First-principles data

compound	space group	case	functional	remark	V/N [A^3/atom]	experiment
TiMoTaC3	P3m1	-	PBEsol	-	10	-
Cd7BeS6Se2	P3m1, #156	-	MACE-MPA-0 (machine-learned potential)	-	26	-
PtC2O4	P2_1/c, #14	-	LDA	-	12	-
PAs3Te6	P2_1/m, #11	-	r2SCAN	-	31	-
BaPdO3	P6_3/mmc, #194	-	N12	-	15	-
ordered In0.5Al0.5Se	Cm, #8	-	PET-OMAD-S (machine-learned potential)	-	26	-
CsMnC3N3	Fm-3m	-	PET-OMat-S (machine-learned potential)	-	16	-
RuPt4NiSi4	Amm2, #38	-	PET-OMat-S (machine-learned potential)	-	14	-
Fe13Ge3	Pm-3m, #221	-	PBEsol	-	11	-
CuGePS	R3m	-	PBEsol	-	18	-
CaMg5As4	P-3m1	+2% biaxial strain in the (0001) plane	PBEsol	-	23	-
RbKNaAs	P6_3mc, #186	-	SOGGA	-	33	-
CrFe2S4	Cm, #8	-	r2SCAN	doubtful: the cells may be in different spin or electronic states, so their differences needn't come from the stated change	17	-
Sr2NiO3F	P4/nmm	-	r2SCAN	-	13	-
CuIn3As2Se2	P-4m2	-	PBEsol	-	26	-
BaLaFeO4	I4mm, #107	-	r2SCAN	-	15	-
ordered In0.25Ga0.75Ni	R-3m, #166	uniaxial strain ∥ [11-20]: +3%	r2SCAN	-	13	-
In2S3	R-3c	+1% uniaxial strain along [11-20]	r2SCAN	-	22	unstrained In2S3 (R-3c): volume 21.83 Å³/atom (diffraction)
MgVO3	Cmcm	-2% biaxial strain in the (010) plane	PBEsol	-	14	unstrained MgVO3 (Cmmm): volume 13.88 Å³/atom (diffraction)
Ba2Nb5O9	P4/mmm, #123	biaxial ε∥ = +0.75%, (100) plane	r2SCAN	-	14	unstrained Ba2Nb5O9 (P4/mmm): volume 13.29 Å³/atom (diffraction)
La2BiTe	Cmme, #67	biaxial ε∥ = -0.75%, (001) plane	r2SCAN	-	35	-
Ca2IrNi3P4	P-4m2, #115	-	HSE06	-	15	-
InS	P63/mmc	-	r²SCAN+D3(BJ)	-	26	InS (Pnnm): volume 23.29 Å³/atom (diffraction)
AgCu2Cl4	P-42m, #111	pressure: 1 GPa	r2SCAN	-	23	-
Co2Pt7	P-31m, #162	-	PBEsol	-	14	-
Ir4CuNi3	Amm2, #38	-	PBEsol	-	13	-
TiNi5	Cmmm, #65	biaxial ε∥ = -0.75%, (001) plane	SevenNet-l3i5 (machine-learned potential)	-	11	-
RbTlSc2Te4	P-6m2, #187	-	SevenNet-0 (machine-learned potential)	-	34	-
SrZrN2	I-42d	at 6 GPa	PBEsol	-	16	-
Pb2HgSe2Te	Cm, #8	-	optPBE-vdW	-	32	-
ZrVMoGa4	I-4m2, #119	-	PBEsol	-	15	-
triiron aluminide	Fm-3m, #225	-	MS-B86bl	-	12	-